[HSE06+D3(BJ)] Zr4S2Se5Te (space group P3m1): mean density of states in a window of roughly ±0.4 eV centred on E_F = 0.122 states/eV per atom
[r²SCAN] Sr₄GeTeI₂ (space group P2/m), arsenic atom occupying a germanium lattice site (AsGe), 1 in every 4 substituted: energy of substitution = -1.58 eV
[MACE-MPA-0 (machine-learned potential)] Cu2ZnSnS4 (space group I-42m): bulk modulus = 66 GPa; vs experiment: Cu2ZnSnS4 (ordered kesterite, I-4): bulk modulus = 74 GPa (300 K, high-pressure powder XRD)
[SOGGA] Co₃Zn(110) slab (space group P4/mmm), 7.1 Å thick film: work function = 4.69 eV